Zn2SSe (P-4m2), +1.5% biaxial strain in the (110) plane / GW (G0W0@PBE) / theoretical band gap: 2.2 eV
K2Li3GaO4 (P21/c), -1.6% biaxial strain in the (001) plane / DFT (PBE) / energy relative to the unstrained cell: 2.598 meV/atom / mean in-plane stress, positive in tension: -1.855 GPa
MoVAl (I4mm) / LAK / density of states within about 0.2 eV of the Fermi level: 0.453 states/eV per atom / mean Fermi velocity: 3.083 10⁵ m/s
InGa₂SbAs₂ (P3m1, #156) / PET-OMat-S (machine-learned potential) / volume: 28 Å³/atom
GaBiO₄ (P3₁21, #152), -3% biaxial strain parallel to (0001) / DFT (PBE) / lattice constant a: 5.140 Å / lattice constant c: 12.74 Å / density: 5.856 g/cm³ / mean distance to the nearest neighbour: 1.892 Å / shortest distance from Bi to its first shell of neighbours: 2.027 Å / longest distance from Bi to its first shell of neighbours: 2.038 Å
ordered TiSe₀.₅S₀.₅ (P-6m2, #187) / DFT (PBE) / density: 5.361 g/cm³ / mean distance to the nearest neighbour: 2.516 Å / lattice constant a: 3.331 Å / lattice constant c: 6.663 Å / mean distance from the Ti site to its 7 nearest neighbours: 2.632 Å
CaTlBi (F-43m, #216) / PBE+D3 (remark: without LO-TO splitting) / top optical phonon: 119 cm-1
tricobalt tetraoxide (Fd-3m, #227) / DFT (PBE) (remark: doubtful) / lowest optical phonon at the zone centre (negative if imaginary): 150.9 cm⁻¹
chromium antimony trisulfide, ultrathin sheet, -1.2% in-plane biaxial strain / DFT (LDA) / net moment: 0.6 μB/atom
Sr₃Hf₂SnO₉ (P-3m1, #164) / DFT (PBEsol) / energy of formation: -3.1 eV/atom
ordered HfSn₀.₅Ge₀.₅O₄ (Cmmm, #65), +1% biaxial strain parallel to (001) / HSE06@PBE / theoretical band gap: 3.7 eV
Rb₄ZrSe₄ (P-43m, #215) / MACE-MPA-0 (machine-learned potential) / shear modulus (Hill average): 8.52 GPa / Young's modulus (Hill average): 21.58 GPa / elastic constant C11: 28.96 GPa / elastic constant C12: 8.62 GPa / elastic constant C44: 7.57 GPa
K₂ZrWO₆ (P4/mmm, #123), under an applied pressure of 6 GPa / DFT (r2SCAN) / change in volume: -3.269 %
SnGeN2 (I-42d), at 4 GPa / DFT (r2SCAN) / lattice constant a: 5.519 Å / lattice constant c: 7.325 Å / density: 6.530 g/cm³ / mean distance to the nearest neighbour: 2.027 Å / shortest distance from Ge to its first shell of neighbours: 1.858 Å / longest distance from Ge to its first shell of neighbours: 1.858 Å
4H-zinc(II) selenide / DFT (PBEsol) (remark: without LO-TO splitting) / top optical phonon: 235 cm-1; vs lab value: ZnSe (zinc blende, F-43m): highest zone-centre phonon = 205 cm⁻¹ (powder, 300 K, Raman scattering)
ordered Mg₀.₂₅Cd₀.₂₅Zn₀.₅S (P3m1, #156) / HSE06@PBE / theoretical smallest direct gap: 2.731 eV
Nb₃VO₈ (Cmmm, #65), uniaxially strained by -2% along [010] / SevenNet-0 (machine-learned potential) (remark: not the ground state) / volume: 12 Å³/atom
Zn₄S₃O (Cm, #8), +1.2% biaxial strain parallel to (010) / SCAN / theoretical smallest direct gap: 1.024 eV
3R-gallium(II) selenide, -1% biaxial strain parallel to (0001) / SevenNet-0+D3(BJ) (machine-learned potential) / energy relative to the unstrained cell: 1.536 meV/atom / mean in-plane stress, positive in tension: -0.999 GPa
ordered Sn₂.₂₅Si₀.₇₅O₄ (C222, #21), -3% biaxial strain parallel to (001) / PET-MAD-S 1.6 (machine-learned potential) / volume: 14 Å³/atom
InGaS2, sheet, -1% biaxial strain in its plane / DFT (r2SCAN) / theoretical smallest direct gap: 2.692 eV
ordered Zr₀.₅Ti₀.₅N (P4/mmm, #123), +2.4% biaxial strain parallel to (001) / DFT (PBE) / density of states within about 0.2 eV of the Fermi level: 0.451 states/eV per atom / mean Fermi velocity: 6.840 10⁵ m/s / energy relative to the unstrained cell: 19.80 meV/atom / mean in-plane stress, positive in tension: 11.91 GPa
AlB2-type hafnium diboride (P6/mmm, #191) / DFT (PBEsol) (remark: without LO-TO splitting) / top optical phonon: 827 cm-1
palladium (Fm-3m, #225) / DFT (PBE) / bulk modulus: 168 GPa; vs lab value: bulk modulus = 189 GPa (fcc, 293 K, adiabatic)
PbSnI₆ (R3, #146), uniaxially strained by -1.6% along [11-20] / PBEsol+D3 / theoretical smallest direct gap: 0.724 eV
ordered Hf₀.₅Zr₀.₅PI, ultrathin sheet / DFT (PBE) (remark: doubtful) / ionization energy: 6.4 eV
ZrHfPtSe₆ (R3, #146) / rev-vdW-DF2 / density: 7.204 g/cm³ / mean distance to the nearest neighbour: 2.602 Å / lattice constant a: 6.334 Å / lattice constant c: 18.68 Å / mean distance from the Hf site to its 6 nearest neighbours: 2.666 Å
Pb₂TiTaO₆ (P4/mmm, #123) / DFT (LDA) (remark: doubtful: it includes the strain energy of another functional's geometry) / energy of formation: -2.5 eV/atom
ordered Ge₀.₁₈₇₅Si₀.₈₁₂₅ (Cm, #8), +1.6% biaxial strain parallel to (001) / GFN1-xTB (tight binding) / volume: 23 Å³/atom
ordered W₀.₅Mo₀.₅Te₂ (P-6m2, #187), +1% biaxial strain parallel to (0001) / SCAN / mean electron mass: 0.48 m_e
Mn6InGaC2 (Fm-3m), spins alternating (111) planes / DFT (PBEsol) / volume: 11 Å³/atom
B₆N₅P (Cm, #8) / DFT (LDA) / mean electron mass: 0.44 m_e